La5YAg4 (P4/mmm) by DFT (r2SCAN) → atomic volume 29.5 Å³/atom
FeCu (Cmme) by DFT (r2SCAN) → atomic volume 11.7 Å³/atom
Ca2Au3In (Fmmm) by DFT (r2SCAN) → atomic volume 23.2 Å³/atom
Dy5Ge3C (P63/mcm) by DFT (r2SCAN) → atomic volume 22.3 Å³/atom
RbNbO(P2O7) (P2_1/c) by DFT (r2SCAN) → atomic volume 15.6 Å³/atom
SrIrGaSn (R3m) by DFT (r2SCAN) → atomic volume 24.1 Å³/atom
L12 LuPd3 by DFT (r2SCAN) → atomic volume 16.6 Å³/atom [experimental value: volume 16.35 Å³/atom (diffraction)]
In2(N2H6)F8·2H2O (P-1) by r2SCAN+rVV10 → atomic volume 9.2 Å³/atom [experimental value: volume 9.39 Å³/atom (diffraction)]